Calculated properties

crystal; symmetry; system; theory; remark; result; experiment
In6Rh4Sc3Zr3; #38; at 4 GPa; DFT-PBEsol; -; average volume per atom 19 Å³ per atom; -
Ge9Sn; #82; -0.8% biaxial strain in the (001) plane; DFT-HSE06; -; calculated E_gap 0.6 eV; Ge0.9Sn0.1 (alloy, Fd-3m): smallest direct gap = 0.53 eV (film, 59 nm, 82 K, photovoltage spectroscopy)
ε-molybdic oxide; -; -1.5% uniaxial strain along [100]; DFT-HSE06; -; calculated E_gap 2.9 eV; unstrained MoO3 (α, Pnma): band gap = 3.1 eV
PdTi2S6; #2; -; MS-B86bl; doubtful; directional harmonic mean hole mass ⟨1/mh*⟩⁻¹ 1.059 m_e; -
Zn3MgO4; #26; +3% shear strain between [010] and [001]; DFT-PBEsol; -; average electron effective mass 0.21 m_e; -
ZnIn4As4S; R3m; -; DFT-HSE06; -; calculated minimum vertical band gap 0.584 eV; -
Hf4BaO9; #59; -; DFT-PBEsol; -; calculated minimum vertical band gap 4.557 eV; -
Pt8Nb3Hf; #71; -; DFT-PBEsol; -; ΔHf -0.8 eV per atom; -
SnCd4Se5; #139; -0.75% uniaxial strain along [110]; DFT-r2SCAN; -; "lattice parameter a 4.064 Å; unit cell dimension c 28.73 Å; calculated density 6.741 g/cm³; average nearest-neighbor distance ⟨dNN⟩ 2.832 Å; distance from cadmium to the closest atom in its first coordination shell 2.816 Å; maximum first-shell Cd–neighbour separation r_max 2.947 Å"; -
Al2GeS; #122; -; MACE-MPA-0 (machine-learned potential); -; "Hill shear modulus 23.62 GPa; isotropic Young's modulus in the Voigt–Reuss–Hill (VRH) scheme 63.75 GPa; single-crystal elastic constant C11 92.40 GPa; single-crystal elastic constant C12 63.96 GPa; single-crystal elastic constant C13 58.49 GPa; single-crystal elastic constant C33 89.40 GPa"; -
Mn7Ge; #225; -; PET-OMat-S (machine-learned potential); -; K0 62 GPa; -
ZnMg2Se2Te; #119; +3.38% shear strain between [100] and [001]; DFT-PBEsol; -; "E(ε) − E(0) 1.823 meV atom⁻¹; shear stress 0.647 GPa"; -
CaAl2ZrO6; R32; -; r²SCAN+rVV10; -; directional harmonic mean hole mass ⟨1/mh*⟩⁻¹ 1.003 m_e; -
La4Mg4N4SO3; #8; +1.5% biaxial strain in the (001) plane; PET-OMAD-S+D3(BJ) (machine-learned potential); -; "E(ε) − E(0) 3.926 meV atom⁻¹; mean in-plane stress (negative in compression) 1.651 GPa"; -
SnSi2O6; #21; at 5 GPa; SCAN; doubtful; directional harmonic mean hole mass ⟨1/mh*⟩⁻¹ 1.687 m_e; -
AlIrLu; #189; -3.6% biaxial strain in the (0001) plane; vdW-DF-C09; -; "near-Fermi-level density of states (DOS, window half-width ≈ 0.2 eV) 0.788 states/eV per atom; mean in-plane stress (negative in compression) -3.323 GPa"; -
HgCd5Se3Te3; Pm; -; DFT-r2SCAN; -; directional harmonic mean hole mass ⟨1/mh*⟩⁻¹ 0.152 m_e; -
ScAuTe2; R-3m; on the lattice of ScInTe2; HISS; doubtful; calculated minimum vertical band gap 1.135 eV; -
Sn4Ge4SeSTe6; Pm; +2% biaxial strain in the (001) plane; PBE0; -; calculated minimum vertical band gap 1.173 eV; -
HfY3N4; #65; -; PET-OMAD-S (machine-learned potential); without LO-TO splitting; ω_max(Γ) 602 cm⁻¹; -
Al2Ti2C3; #12; -; RPA@r²SCAN; -; ΔHf -0.4 eV per atom; -
LaRh2O6; P-31m; -1.2% biaxial strain in the (10-10) plane; DFT-r2SCAN; -; magnetization M 0.3 Bohr magnetons per atom; -
In2NaAgTe4; #121; on the lattice of AgCuIn2Te4; TASK; -; calculated minimum vertical band gap 1.363 eV; -
α-tellurium(IV) oxide; -; +2% uniaxial strain along [001]; DFT (LDA); -; average volume per atom 14 Å³ per atom; unstrained TeO2 (P41212): volume = 14.70 Å³/atom (diffraction)
Cu2LaMgSb2; #164; -; PET-OMat-S (machine-learned potential); -; ΔHf -0.5 eV per atom; -
Pd2Ti5; #139; -; EAM (force field); doubtful: it relaxed to a cell whose proportions differ from the given one's by over 8%; "Hill shear modulus 29.72 GPa; isotropic Young's modulus in the Voigt–Reuss–Hill (VRH) scheme 82.61 GPa; single-crystal elastic constant C11 130.8 GPa; single-crystal elastic constant C12 124.2 GPa; single-crystal elastic constant C13 120.8 GPa; single-crystal elastic constant C33 133.3 GPa"; -
BiCa2I; #166; -; DFT-r2SCAN; -; "calculated density 4.792 g/cm³; average nearest-neighbor distance ⟨dNN⟩ 3.225 Å; lattice parameter a 4.690 Å; unit cell dimension c 22.70 Å; avg. NN distance at the Ca site (6 neighbors) 3.313 Å"; -
C6H6S6; #14; +2.4% uniaxial strain along [010], other dimensions held; HSE06+D3; -; uniaxial tensile stress (negative in compression) 0.350 GPa; -
Ni3Pb4; C2/m; -; DFT-PBEsol; -; near-Fermi-level density of states (DOS, window half-width ≈ 0.2 eV) 0.547 states/eV per atom; -
Sn5Co4Fe; #123; -; PET-OMat-S (machine-learned potential); -; average volume per atom 16 Å³ per atom; -
Hg9PbMg2S6Te6; #8; -; DFT-r2SCAN; -; "calculated density 6.774 g/cm³; average nearest-neighbor distance ⟨dNN⟩ 2.627 Å; lattice parameter a 7.635 Å; lattice parameter b 13.26 Å; unit cell dimension c 14.84 Å; ∠(a, c) of the conventional cell 99.73 deg"; -
HgZn5S5Se; P3m1; -2.4% uniaxial strain along [0001]; DFT (LDA); -; average volume per atom 20 Å³ per atom; -